Simulation summary

We ran HSE06 hybrid DFT on ordered Sn0.1Ge0.3Si0.6 in R3m and found that its volume is 22.2 Å³/atom.
We ran r2SCAN meta-GGA on Ga2Al4PNAs4 in Cm (remark: without LO-TO splitting) and found that its top optical phonon is 616 cm-1.
We ran vdW-DF3-opt1 on Ba2Al2Se5 in P-3m1 (remark: doubtful) and found that its hole mass (harmonic mean over directions) is 0.818 m_e.
We ran DFT (PBEsol) on Ge7S5Se2 in R-3m (remark: without LO-TO splitting) and found that its top optical phonon is 253 cm-1.
We ran PET-OMat-S (machine-learned potential) on β-HgS in F-43m and found that its volume is 27.0 Å³/atom. In experiments on HgS (F-43m), the volume is 25.05 Å³/atom (diffraction).
We ran r²SCAN+SOC on ZrCu4ZnAl2 in P4/mmm and found that its density of states within about 0.2 eV of the Fermi level is 0.313 states/eV per atom.
When Ca2PF in Pmmn is calculated with r²SCAN+D4, the mean electronic relative permittivity is 5.458 and the long-wavelength refractive index (mean over directions) is 2.336.
When CrNi4 in I4/m is calculated with optB88-vdW, the volume is 10.8 Å³/atom.